We ran DFT (r2SCAN) on Fe11Co3Rh2 in Pm-3m and found that its magnetic moment is 2.37 μB/atom.
We ran r²SCAN+rVV10 on CsBiS2 in R-3m and found that its ρ_calc is 5.61 g cm⁻³, its energy above the convex hull of competing phases is -27 meV per atom and its cohesive energy per atom is 3.29 eV atom⁻¹.
We ran DFT (r2SCAN) on ScHfCo2 in Fm-3m and found that its mean atomic volume is 15.6 A^3/atom.
We ran DFT (r2SCAN) on KCu2Mg2V3O12 in C2/c and found that its transport spin polarization for the optimal current direction is 0.0 %, its maximum altermagnetic spin splitting is 0.00 eV and its average AM spin splitting is 0.000 eV.
When Ta2NbCl7 in I4/mmm is calculated with r²SCAN+rVV10, the ρ_calc is 4.86 g cm⁻³, the energy above the convex hull of competing phases is 42 meV per atom and the cohesive energy per atom is 4.80 eV atom⁻¹.
When Li2PtO3 in C2/m is calculated with DFT (r2SCAN), the r2SCAN electronic dielectric constant is 5.04.
We ran DFT (r2SCAN) on MgFeP in P-62m and found that its magnetic moment is 0.00 μB/atom.
When Co2N in Pnnm is calculated with DFT (PBEsol), the ρ_calc is 8.29 g cm⁻³ and the Fermi-level density of states is 0.97 per eV per atom. Experimentally, it has a density of 7.66 g/cm³ (X-ray density).
When CsRbSe in Pnma is calculated with DFT (PBE), the magnetic moment is 0.00 μB/atom.
When TiCl3 in C2/m is calculated with r²SCAN+U+rVV10, the ρ_calc is 2.66 g cm⁻³. Experiment gives TiCl3 (phase not stated) a density of 2.6 g/cm³.
We ran DFT (r2SCAN) on Gd2LuNi3Pb3 in Amm2 and found that its formation enthalpy is -0.44 eV atom⁻¹.
When Y5Co3C8Cl2 in P1 is calculated with DFT (PBE), the ρ_calc is 4.69 g cm⁻³, the energy above the convex hull of competing phases is 47 meV per atom, the cohesive energy per atom is 6.28 eV atom⁻¹ and the Fermi-level density of states is 0.39 per eV per atom.
When Rb(HF)F·H2O in Pc is calculated with r²SCAN+rVV10, the ρ_calc is 2.96 g cm⁻³, the energy above the convex hull of competing phases is 30 meV per atom and the cohesive energy per atom is 3.61 eV atom⁻¹.
When CaMoO3 in Pnma is calculated with r²SCAN+U, the ρ_calc is 5.10 g cm⁻³ and the energy above the convex hull of competing phases is -23 meV per atom. Experiment gives it a density of 5.171 g/cm³ (perovskite type, X-ray cell volume).
When Na3Sc2F9 in R32 is calculated with DFT (r2SCAN), the mean atomic volume is 18.1 A^3/atom.
When Sc2W5Be4C9 in R-3m is calculated with DFT (r2SCAN), the magnetic moment is 0.00 μB/atom.
We ran DFT (r2SCAN) on GdNiZnGa3 in Cmcm and found that its largest local moment is 7.09 μ_B, its saturation magnetization is 0.00 T, its abs(P(E_F)) is 0.0 % and its ferromagnetic stabilization energy relative to the lowest competing magnetic order is -11 meV per magnetic atom.
We ran DFT (PBE) on Rb2SnO2 in P212121 and found that its mean atomic volume is 25.9 A^3/atom. Experimentally, it has a volume of 24.10 Å³/atom (diffraction).
We ran hybrid DFT (HSE06) on Zn3PBr3 in Pm and found that its theoretical electronic band gap is 2.76 eV.
We ran hybrid DFT (HSE06) on SrZnO2 in I-42d and found that its theoretical smallest direct band-gap energy E_g,dir is 3.57 eV. When SrZnO2 (Pnma) is measured, the band gap is 3.95 eV (nanostructure, optical absorption edge).
When CaNiGa2 in Cmcm is calculated with DFT (r2SCAN), the modulus of elasticity in shear is 39 GPa and the Young's modulus E is 98 GPa.
When SbBO4 in Cmcm is calculated with DFT (r2SCAN), the magnetic moment is 0.00 μB/atom.
When ErIrSi3 in I4mm is calculated with DFT (PBE), the ρ_calc is 8.63 g cm⁻³, the energy above the convex hull of competing phases is 2 meV per atom and the Fermi-level density of states is 0.26 per eV per atom.
We ran DFT (r2SCAN) on LuZnGa in P63mc and found that its mean atomic volume is 18.7 A^3/atom.